Task: estimate the DFT-r2SCAN result for As substituting for Se in Hg₄S₂SeTe (space group Pmm2) (on 1 of 4 sublattice sites).
Answer: lattice constant a 4.349 Å, lattice constant b 8.691 Å, lattice constant c 6.138 Å, mean distance from the doped site to its 4 nearest neighbours 2.550 Å and change in volume per atom -0.387 %

Task: estimate the DFT-HSE06 result for Ru₂BiO₆ (space group P3̄1m) (remark: doubtful: it includes the strain energy of another functional's geometry).
Answer: formation energy -0.82 eV per atom

Q: What does r2SCAN+rVV10 give for a two-dimensional (2D) nanosheet of BiAsSe₃ (space group R3m) (3 ML)?
A: The mean distance to the nearest neighbour is 2.761 Å, the height between the outermost atoms is 25.84 Å and the mean spacing of the layers is 9.556 Å.

Q: What does DFT-HSE06 give for PdIn₂ (space group Fm3̄m)?
A: The theoretical band gap is 0.00 eV.

Q: What does DFT-r2SCAN give for a neutral Au-on-Ni antisite defect in Ni₄AuGa₃ (space group P4/mmm) (32-atom supercell)?
A: The density of states within about 0.4 eV of the Fermi level is 0.469 states/eV per atom.

Task: estimate the DFT-PBEsol result for BaGaGe (space group P6₃/mmc).
Answer: density of states within about 0.4 eV of the Fermi level 0.468 states/eV per atom

Q: What does r2SCAN+rVV10+SOC give for the (010) surface of Sc3GaN4 (space group C2/m) (7.8 Å film)?
A: The theoretical smallest direct gap is 1.042 eV.

Task: estimate the MS1 result for W substituting for Re in K₄Re₂OCl₁₀ (space group Fmmm) (on 1 of 4 sublattice sites) (remark: not the ground state).
Answer: net spin moment of the cell 5 μB and largest spin moment on one atom 1.682 μB

Task: estimate the DFT-PBEsol result for a (110)-oriented surface of Cd₂OSe (space group Cmc2₁) (film thickness 10.8 Å) (remark: doubtful: the cells may differ in a second way, such as a distortion that only some of them made, so their differences needn't come from the stated change).
Answer: surface energy 0.47 J/m²

As measured, undoped MgMoO4 (C2/m) has a band gap of 4.97 eV (single crystal, optical absorption edge).
Q: What does AM05 give for Ni substituting for Mo (site 2 of 2) in β-MgMoO₄ (space group C2/m) (on 1 of 4 sublattice sites) (remark: doubtful)?
A: The theoretical widest gap near the Fermi level is 1.287 eV.

Task: estimate the DFT-r2SCAN result for InGa₂PSb₂ (space group Cm).
Answer: volume 27.6 Å³ per atom

Task: estimate the PET-MAD-S 1.6 (machine-learned potential) result for a neutral missing Zr atom (6-fold site) in Zr₅TaGe₄ (space group P4/m) (30-atom simulation cell, with respect to the elemental phases).
Answer: formation energy 3.47 eV